Calculations on Hf$_4$Ir$_7$Ga$_6$ (Im$\bar{3}$m) with r²SCAN yield an energy of formation of -0.78 eV/atom. With r²SCAN, we obtain for Hg$_2$PO$_3$F (Ibam) an electrons per atom (filled shells, F 2p) of 5.5 and a band centre from the valence band top (filled shells, F 2p) of -5.86 eV. With r²SCAN, we obtain for Mg$_3$Au$_4$In (P4/mmm) an elastic constant (C11) of 152 GPa, an elastic constant (C12) of 46.2 GPa, an elastic constant (C13) of 87.4 GPa, an elastic constant (C33) of 113 GPa, an elastic constant (C44) of 47.2 GPa and an elastic constant (C66) of 9.9 GPa. Calculations on CsLu$_2$F$_8$ (Cmmm) with r²SCAN shifted to the HSE06 gap yield a refractive index at 589 nm (along a) of 1.51, a refractive index at 589 nm (along b) of 1.51 and a refractive index at 589 nm (along c) of 1.72. With HSE06, we obtain for AgSn$_2$Se$_4$ (Fd$\bar{3}$m) a calculated band gap with spin-orbit coupling of 0.00 eV. Calculations on Cs$_2$IrBr$_6$ (Fm$\bar{3}$m) with r²SCAN+rVV10 yield a volume of 32.6 Å³/atom. With r²SCAN, we obtain for Zn$_3$(AsO$_4$)$_2$ (P2$_1$/c) an electron mass (at 7° from a) of 0.33 m_e, an electron mass (along b) of 0.37 m_e and an electron mass (at 7° from the normal to the ab plane) of 0.38 m_e. With r²SCAN, we obtain for SrTiTeO6 (P312) a quadrupole coupling size (Ti) of 9.93 MHz, a highest NQR line (Ti) of 2.13 MHz, a field gradient Vzz (Te) of 0.70 ×10²¹ V/m², a field gradient's asymmetry (Te) of 0.00, a field gradient Vzz (O) of 9.07 ×10²¹ V/m² and a field gradient's asymmetry (O) of 0.20. Calculations on YHfCo$_2$ (P4/mmm) with r²SCAN yield a colour CIELAB (L*) of 74, a colour CIELAB (a*) of -1, a colour CIELAB (b*) of 1 and a colour CIELAB (C*) of 1. With r²SCAN, we obtain for Pd4InSe8 (F-43m) a permittivity at 633 nm (ε1) of 9.1 and a permittivity at 633 nm (ε2) of 14. Calculations on Tb$_3$FeAlS$_7$ (P6$_3$) with r²SCAN yield a bulk modulus of 68 GPa. With GW (G0W0 from r²SCAN), we obtain for Mg$_3$MnO$_4$ (I4/mmm) a calculated band gap of 4.06 eV. With r²SCAN, we obtain for K4Rh3IrO8 (R-3m) an energy above hull of 13 meV/atom, a cohesive energy of 4.34 eV/atom, a density of 6.44 g/cm³, a formation energy with spin-orbit coupling of -1.246 eV/atom and a cohesive energy with spin-orbit coupling of 4.26 eV/atom. With r²SCAN, we obtain for Au2ZnSb (C2/m) a volume of 19.7 Å³/atom. With r²SCAN, we obtain for LaRuP2 (P21/m) an interband ε2 (3 eV) of 9.5 and an interband ε2 (5 eV) of 9.2. Calculations on Ca$_2$Ni$_6$SiB (R$\bar{3}$m) with r²SCAN yield a permittivity at 633 nm (ε1) of -6.2 and a permittivity at 633 nm (ε2) of 16. Calculations on ZnRuSi₄ (I4/mcm) with r²SCAN yield a quadrupole coupling size (Zn) of 27.7 MHz, a highest NQR line (Zn) of 8.31 MHz, a field gradient Vzz (Si) of 1.97 ×10²¹ V/m² and a field gradient's asymmetry (Si) of 0.05. With r²SCAN+U+rVV10, we obtain for WF$_5$ (C2/c) a mean electron mass of 5.50 m_e. With r²SCAN, we obtain for BaMgAl$_2$Si (Imm2) a states at the Fermi level per eV per atom of its element (Ba 5d) of 0.27, a states at the Fermi level per eV per atom of its element (Al 3p) of 0.23 and a states at the Fermi level per eV per atom of its element (Si 3p) of 0.17. Calculations on ZrPdPtZn (I$\bar{4}$m2) with r²SCAN yield a states at the Fermi level per eV per atom of its element (Zr 4d) of 0.37, a states at the Fermi level per eV per atom of its element (Pd 4d) of 0.24, a states at the Fermi level per eV per atom of its element (Pt 5d) of 0.14 and a states at the Fermi level per eV per atom of its element (Zn 3d) of 0.005. With r²SCAN, we obtain for BaCa$_2$Ti$_2$H$_{14}$ (I4/mmm) a mean electron mass of 1.20 m_e. With r²SCAN, we obtain for CsNbO3 (P21/c) a mean Bader charge (Cs) of 0.88 e, a mean Bader charge (Nb) of 2.79 e and a mean Bader charge (O) of -1.22 e. Calculations on Zr4Cu2In5 (P2/m) with r²SCAN yield a states at the Fermi level of 0.68 per eV per atom. In the lab, Al2Si2O5(OH)4 (P1) shows a Debye temperature of 500 K (powder, calorimetric, adiabatic calorimetry). In the lab, Al2Si2O5(OH)4 (kaolinite, P1) shows a longitudinal speed of sound of 5.51 km/s and a transverse speed of sound of 2.84 km/s. With r²SCAN+rVV10, we obtain for Al2Si2O5(OH)4 (Cc) a bulk over shear modulus of 2.16, a longitudinal sound speed of 5.85 km/s, a transverse sound speed of 3.13 km/s, a mean sound speed of 3.50 km/s, a Debye temperature of 492 K and a minimum lattice thermal conductivity of 1.5 W/(m K).